Calculated properties

When Cd3SnTe4 (cadmium tin telluride) in I-42m is calculated with DFT (PBEsol), the volume is 36.8 Å^3/atom. We ran BEEF-vdW on ordered Mg0.5Cd0.5S in P3m1 (-3% uniaxial strain along [1-100]) and found that its volume is 24.6 Å^3/atom. When TlSbF6 in R-3 is calculated with PET-MAD-S 1.6 (machine-learned potential), the volume is 16.2 Å^3/atom. When Sr4ZnCuO6 in C2/m is calculated with DFT (r2SCAN), the volume is 14.7 Å^3/atom. We ran PET-MAD-S 1.6 (machine-learned potential) on Ru3Al5 in P2/m and found that its volume is 15.4 Å^3/atom. When ordered Ti2In0.5Al0.5C in P-6m2 is calculated with SCAN, the volume is 14.4 Å^3/atom. When ZrPd3Au2 in Cmmm (+2% biaxial strain in the (001) plane) is calculated with DFT (PBEsol), the volume is 16.4 Å^3/atom. When ordered W0.5Mo0.5 in Fd-3m is calculated with MS-B86bl, the volume is 15.7 Å^3/atom. We ran optB88-vdW on In4AsPSb2 in Cm and found that its volume is 31.8 Å^3/atom. When ZrTiNbAu intermetallic in P4mm is calculated with DFT (PBEsol), the volume is 18.0 Å^3/atom. In experiments on HfPdSi (Pnma), the volume is 16.05 Å³/atom (diffraction). We ran DFT (PBEsol) on HfPdSi (hafnium palladium silicide) in Pnma and found that its volume is 15.7 Å^3/atom. We ran DFT (r2SCAN) on W2AlC (tungsten aluminum carbide) in P63/mmc and found that its volume is 13.2 Å^3/atom. Experiment gives Sn (Fd-3m) a volume of 34.19 Å³/atom (diffraction). We ran MS0 on α-Sn in Fd-3m and found that its volume is 35.2 Å^3/atom. We ran r2SCANh on Cu2InAlOSe3 in P1 and found that its volume is 19.8 Å^3/atom. In experiments on InN (P63mc), the volume is 15.39 Å³/atom (diffraction). We ran CHGNet 0.3.0 (machine-learned potential) on rocksalt InN in Fm-3m and found that its volume is 13.2 Å^3/atom. When ScZrSi2As2 in P4mm is calculated with DFT (PBEsol), the volume is 17.7 Å^3/atom. When Ga2AlAsSeS2 in Cm is calculated with PBE0-1/3, the volume is 23.0 Å^3/atom. When BaSrSbI in R3m is calculated with PET-OMat-S (machine-learned potential), the volume is 44.1 Å^3/atom. In the lab, ZrAs (P63/mmc) shows a volume of 20.16 Å³/atom (diffraction). When ZrAs (zirconium arsenide) in P63mc is calculated with DFT-LDA, the volume is 25.2 Å^3/atom. When WSe3 (tungsten selenide) in P21/c is calculated with DFT (PBEsol), the volume is 22.0 Å^3/atom. We ran AM05 on Mg3Pt2Ag intermetallic in P4/mmm and found that its volume is 16.1 Å^3/atom. Experimentally, unstrained ZrB2 (P6/mmm) has a volume of 10.18 Å³/atom (diffraction). When AlB2-type ZrB2 in P6/mmm (+0.5% biaxial strain in the (10-10) plane) is calculated with DFT (PBEsol), the volume is 10.2 Å^3/atom. We ran r2SCAN+D3(BJ)-ATM on ordered BeCd0.5Zn0.5Te2 in P3m1 and found that its volume is 26.7 Å^3/atom. We ran DFT (PBEsol) on Ti2Al in P63/mmc and found that its volume is 16.1 Å^3/atom. When HgWN2 in P63/mmc is calculated with PET-OMAD-S (machine-learned potential), the volume is 13.2 Å^3/atom. We ran MACE-MPA-0 (machine-learned potential) on HfMo intermetallic in Cmme and found that its volume is 18.8 Å^3/atom. When ScTiGe in P4/nmm is calculated with PET-OMat-S (machine-learned potential), the volume is 18.7 Å^3/atom. When B2 CoSi (+1% uniaxial strain along [001]) is calculated with MS0, the volume is 10.6 Å^3/atom. When Ti2CSb in R-3m is calculated with LAK, the volume is 15.6 Å^3/atom. When LaRh2Si2N in I4/mmm is calculated with DFT-LDA, the volume is 15.4 Å^3/atom. We ran MS2 on Si3GeO8 in R-3 and found that its volume is 7.7 Å^3/atom. When BaPbHf2O6 in Imm2 is calculated with MS-B86bl, the volume is 14.6 Å^3/atom.